Calculations on rhombohedral Mn₂TiB₆ [R3̄m] with PBE yield a lattice constant a of 5.186 Å and a lattice constant c of 9.205 Å.
Measurements on TaYBa2O6 (Fm-3m) find a = 8.435 Å (diffraction). With PBE, we obtain for cubic double perovskite TaYBa₂O₆ a lattice constant a of 8.511 Å, a density of 6.900 g/cm³, a mean distance to the nearest neighbour of 2.234 Å and a shortest distance between two atoms of 2.010 Å.
Calculations on orthorhombic HfSnSi₂O₈ [Cmmm] with PBE yield a lattice constant a of 6.394 Å, a lattice constant b of 6.543 Å, a lattice constant c of 5.944 Å, a density of 6.429 g/cm³, a mean distance to the nearest neighbour of 1.863 Å and a mean distance from Sn to its 6 nearest neighbours of 2.070 Å.
With PBEsol, we obtain for I substituting for Se (site 4 of 4) in Cd7HgSe6Te2 [Amm2] (1 in 12) a lattice constant a of 4.429 Å, a lattice constant b of 17.62 Å, a lattice constant c of 12.49 Å, a mean distance from the doped site to its 4 nearest neighbours of 3.002 Å and a change in volume per atom of 2.838 %.